Computed values

InAlN2 in P3m1 was studied in PET-MAD-S 1.6 (machine-learned potential), where its cell volume per atom equals 12.9 Å³/atom.
Within SevenNet-0 (machine-learned potential), Sn$_{6}$C$_{5}$Ge in P3m1, trigonal is found to have a cell volume per atom of 18.1 Å³/atom.
Within DFT-PBEsol, NbAs in I4$_{1}$md, tetragonal (under biaxial strain of -1.5% in the (100) plane) is found to have a cell volume per atom of 16.9 Å³/atom. In the lab, unstrained NbAs (I41md) shows a volume of 17.39 Å³/atom (diffraction).
GaTi$_{6}$BSb in P$\bar{6}$, hexagonal (16 GPa) was studied in SevenNet-0 (machine-learned potential), where its cell volume per atom equals 14.6 Å³/atom.
Mn$_{2}$Ca$_{2}$O$_{5}$ in Pbam, orthorhombic was studied in DFT-r2SCAN (remark: not the ground state), where its cell volume per atom equals 11.5 Å³/atom.
Within SevenNet-l3i5 (machine-learned potential), HfS$_{2}$ in I4$_{1}$/amd, tetragonal is found to have a cell volume per atom of 24.0 Å³/atom.
Within DFT-PBEsol, Ni$_{3}$PdGe$_{2}$Si$_{2}$ in Pm, monoclinic is found to have a cell volume per atom of 13.2 Å³/atom.
Within SevenNet-l3i5 (machine-learned potential), Al$_{2}$TiSc$_{3}$O$_{9}$ in P4/mmm, tetragonal is found to have a cell volume per atom of 10.4 Å³/atom.
Pb2SeTe in R-3m was studied in DFT-PBEsol, where its cell volume per atom equals 30.8 Å³/atom.
Within PET-OMat-S (machine-learned potential), cubic perovskite caesium cadmium fluoride in Pm-3m, No. 221 (-2% biaxial strain in the (001) plane) is found to have a cell volume per atom of 18.5 Å³/atom.
Co$_{6}$MgP$_{4}$ in P$\bar{6}$m2, hexagonal (uniaxial strain ∥ [0001]: +1%) was studied in PET-OMAD-S (machine-learned potential), where its cell volume per atom equals 11.1 Å³/atom. In experiments on unstrained Co6MgP4 (P-6m2), the volume is 11.62 Å³/atom (diffraction).
Within DFT-PBE, K2CuBiBr6 in Fm-3m (at 1 GPa) is found to have a cell volume per atom of 32.6 Å³/atom.